{"formula": "cubic AlNbO4 (aluminum niobate)", "sg": "F-43m", "xc": "SCAN+rVV10", "average volume per atom [Å³ per atom]": 23.4}
{"formula": "orthorhombic Zr2Pd", "sg": "Fmmm", "xc": "TM", "average volume per atom [Å³ per atom]": 19.8, "measured": "Zr2Pd (I4/mmm): volume = 19.87 Å³/atom (diffraction)"}
{"formula": "monoclinic CaLaAlGaSi2", "sg": "C2/m", "xc": "DFT (PBEsol)", "average volume per atom [Å³ per atom]": 21.6}
{"formula": "brownmillerite-type dicalcium aluminate", "xc": "DFT (LDA)", "average volume per atom [Å³ per atom]": 10.9}
{"formula": "tetragonal CaPd3Ge", "sg": "P4mm", "xc": "PET-OMat-S (machine-learned potential)", "average volume per atom [Å³ per atom]": 19.1}
{"formula": "triclinic Ag2InAlS2Se2", "sg": "P1", "xc": "MACE-MPA-0 (machine-learned potential)", "average volume per atom [Å³ per atom]": 25.3}
{"formula": "orthorhombic Ba2SrO3", "sg": "Immm", "case": "ε_[010] = +1.5%, uniaxial", "xc": "SevenNet-0 (machine-learned potential)", "average volume per atom [Å³ per atom]": 20.7}
{"formula": "Hf2ZrS3Se3", "sg": "P3m1", "case": "at 2 GPa", "xc": "HSE06+D3", "average volume per atom [Å³ per atom]": 22.7}
{"formula": "tetragonal AgHg2AlS4", "sg": "I-42m", "xc": "DFT (PBEsol)", "average volume per atom [Å³ per atom]": 22.9}
{"formula": "trigonal GaAl2P2As", "sg": "P3m1", "case": "biaxial ε∥ = +2.25%, (0001) plane", "xc": "GFN1-xTB (tight binding)", "average volume per atom [Å³ per atom]": 22.6}
{"formula": "anti-ThCr2Si2-type Gd2BiO2", "case": "biaxial ε∥ = -2%, (001) plane", "xc": "DFT (PBEsol)", "average volume per atom [Å³ per atom]": 19.7}
{"formula": "trigonal ScInAlN3", "sg": "P3m1", "xc": "DFT (PBEsol)", "average volume per atom [Å³ per atom]": 10.7}